{"formula": "forsterite (Mg2SiO4)", "xc": "BLYP", "bulk modulus K [GPa]": 113, "experiment": "bulk modulus 125 GPa (olivine, single crystal, 300 K, high-pressure single-crystal X-ray diffraction)"}